Calculated properties

At the PBEsol, with the gap widened to HSE06's level, T2-MgAl2C2 (P-3m1) shows an electronic permittivity with the gap widened to HSE06's of 7.2 and a static permittivity with the gap widened to HSE06's of 20.5.
At the HSE06 hybrid DFT level, ilmenite-type MnSnO3 (R-3) shows a highest vibration at Γ, without the longitudinal shift, in HSE06 of 631 cm⁻¹, a scattering efficiency of the strongest Raman line above 50 cm⁻¹ in HSE06 of 405.6 10⁻⁹ per cm and steradian, a scattering efficiency of all the Raman lines above 50 cm⁻¹, longitudinal ones aside, in HSE06 of 573.4 10⁻⁹ per cm and steradian, a share of the strongest Raman line in the spectrum's area, in HSE06 of 71 % and a frequency of the strongest Raman line in HSE06 of 631 cm⁻¹.
Experiment gives LiBO2 (P21/c) a volume of 9.26 Å³/atom (diffraction). At the r2SCAN meta-GGA level, LiBO2 (I-42d) shows a volume of 7.1 Å³/atom.
According to r²SCAN+rVV10 with independent particles and HSE06's gap, where absorption reaches 1 per μm, tetragonal KCuZnTe2 (I-4m2) (remark: by direct transitions alone, 0.47 eV above the indirect gap) has a photon energy at which absorption reaches 1 per μm of 2.43 eV.
At the r2SCAN meta-GGA level, monoclinic Y2Mo2C3 (C2/m) shows an energy of formation of -0.45 eV/atom.
According to r2SCAN meta-GGA, orthorhombic SrSmAl3O7 (Cmm2) has an energy of formation of -3.43 eV/atom.
According to DFT (PBEsol), monoclinic Sr2CaSn2N2 (P2_1/m) has a logarithmic mean energy of the phonons that couple of 11.5 meV and a product of λ and the phonons' mean square energy of 115 meV².
At the r2SCAN meta-GGA level, MgMn2Si2 (I4/mmm) shows a density of 4.22 g/cm³, an energy above competing phases of 137 meV/atom, a cohesive energy of 3.68 eV/atom and a states at Fermi level of 0.40 per eV per atom.
At the HSE06 hybrid DFT level, langasite-type Ba3Ga3NbSi2O14 shows a net moment of 0.00 μB/atom.
According to HSE06 hybrid DFT, cubic Al8SbAs7 (F-43m) has a density of 3.78 g/cm³ and an energy above competing phases of 19 meV/atom.
According to HSE06 hybrid DFT, AgBiP2Se6 (R-3) (carriers: electrons) has an electron mass in HSE06, in the lightest direction of 0.81 mₑ, an electron mass in HSE06, in the heaviest direction of 9.42 mₑ, an assured density-of-states mass of the electrons in HSE06 of 0.61 mₑ, a complexity factor of the electrons in HSE06 of 2.8, an assured complexity factor of the electrons in HSE06 of 1 and a least vertical distance from the electrons' band to the next, near its edge, in HSE06 of 0.14 eV.
According to r²SCAN+rVV10, a (3 1 1)-oriented cubic AsTe surface (Fm-3m) has a surface energy of 0.46 J/m2.
At the r2SCAN meta-GGA level, a (0 1 0)-oriented orthorhombic Ba5In4Te4S7 surface (Imm2) shows a surface energy of 0.20 J/m2.
At the HSE06 hybrid DFT level, orthorhombic LaInO3 shows a calculated least direct gap of 4.39 eV and a calculated band gap with spin-orbit coupling of 4.38 eV.
According to r2SCAN meta-GGA, CrN2 (P63/mmc) has an electronic permittivity by r2SCAN of 24.14.
At the r²SCAN+U level, Mg30NbVO32 (P4/mmm) (remark: without scattering by spins) shows a lattice thermal conductivity along a at 300 K by the Boltzmann equation in r2SCAN+U of 22.00 W/(m K), a lattice thermal conductivity along b at 300 K by the Boltzmann equation in r2SCAN+U of 22.00 W/(m K), a lattice thermal conductivity along c at 300 K by the Boltzmann equation in r2SCAN+U of 22.04 W/(m K), a lattice thermal conductivity in its best direction at 300 K by the Boltzmann equation in r2SCAN+U of 22.04 W/(m K) and a mean lattice thermal conductivity with one isotope of each element at 300 K by the Boltzmann equation in r2SCAN+U of 22.73 W/(m K).
At the r2SCAN meta-GGA level, Ba2YAs3 (C2/m) shows a net moment of 0.00 μB/atom.
In the lab, SnAs (Fm-3m) shows a resistivity of 50 μΩ cm (298 K). According to the Boltzmann equation for a metal (on r²SCAN's electron-phonon coupling, with PBEsol's spin-orbit correction), rocksalt SnAs has a mean free path of electrons at 300 K in r2SCAN, with any correction for spin-orbit coupling of 10.1 nm, a phonon-limited resistivity at 300 K of 9.63 μΩ cm, a resistivity at 300 K of a square wire 8 nm wide in r2SCAN, with any correction for spin-orbit coupling of 16.1 μΩ cm, a Drude lifetime of the electrons at 300 K in r2SCAN, with any correction for spin-orbit coupling of 6.6 fs, a ratio of the highest to the lowest resistivity by direction in r2SCAN, with any correction for spin-orbit coupling of 1.00 and a phonon-limited resistivity at 300 K along the best direction in r2SCAN, with any correction for spin-orbit coupling of 9.63 μΩ cm.
At the Meep, on r²SCAN+rVV10 level, CsPb3Bi (I4mm) shows a wire-grid extinction ratio at 193 nm of 2.2 dB and a wire-grid transmittance at 193 nm of 22 %.
At the r2SCAN meta-GGA level, monoclinic Sc4ZrO (C2/c) (remark: the magnetic order is undecided) shows a net moment of 0.00 μB/atom.
At the r²SCAN, with independent particles level, hexagonal LaMgAg (P-62m) shows a film's extinction coefficient k at 248 nm of 1.62 and a film's refractive index n at 248 nm of 1.51.
At the r2SCAN meta-GGA level, a (10-11)-oriented hexagonal PbSc3N2 surface (P6_3/mmc) shows a surface energy of 1.40 J/m2.
According to a fit to the RPA's screening (on r²SCAN's bands), tetragonal CuCd2GaTe4 (I-42m) has an inverse range of the screening of 1.14 Å⁻¹.
At the r2SCAN meta-GGA level, monoclinic BaCaFeN2 (C2/m) shows an energy of formation of -0.76 eV/atom.
At the r²SCAN+rVV10 level, a (0001)-oriented rhombohedral Bi2SeS2 surface (R3m) shows a surface energy of 0.15 J/m2.
At the r2SCAN meta-GGA level, orthorhombic ScPdP (Pnma) shows a shear modulus of 75 GPa and a Young's modulus of 192 GPa.
At the r2SCAN meta-GGA level, cubic LiSc2Os (Fm-3m) shows a root-mean-square Fermi velocity of 4.22 10⁵ m/s, a plasma frequency along a of 4.36 eV, a plasma frequency along b of 4.36 eV and a plasma frequency along c of 4.36 eV.
According to r²SCAN+rVV10, orthorhombic MgZnSnO4 (Imma) has a shear modulus of 75 GPa and a Young's modulus of 195 GPa.
At the r²SCAN+D4, with independent particles level, rhombohedral GeSe (R3m) (gap: own, wavelength: 248, period: 100, width: 30, height: 150) shows a film's refractive index n at 248 nm of 1.50 and a film's extinction coefficient k at 248 nm of 2.74.
According to HSE06 hybrid DFT, Ruddlesden-Popper Ba2SnO4 (I4/mmm) has a calculated band gap of 4.45 eV.
At the Boltzmann equation in r²SCAN level, stannite CuZn2GaSe4 shows a mean lattice thermal conductivity at 300 K by the Boltzmann equation in r2SCAN of 9.42 W/(m K), a lattice thermal conductivity in its worst direction at 300 K by the Boltzmann equation in r2SCAN of 9.17 W/(m K), a ratio of the best direction's lattice thermal conductivity to the worst's at 300 K by the Boltzmann equation in r2SCAN of 1.08, a mean width of the phonons, as a share of their frequency, at 300 K by the Boltzmann equation in r2SCAN of 1.38 % and a share of the lattice thermal conductivity that is tunnelling between modes at 300 K by the Boltzmann equation in r2SCAN of 1.86 %.
At the r2SCAN meta-GGA level, hexagonal InTa2Se4 (P-6m2) shows a plasma frequency along a of 2.60 eV, a plasma frequency along b of 2.60 eV and a plasma frequency along c of 0.32 eV.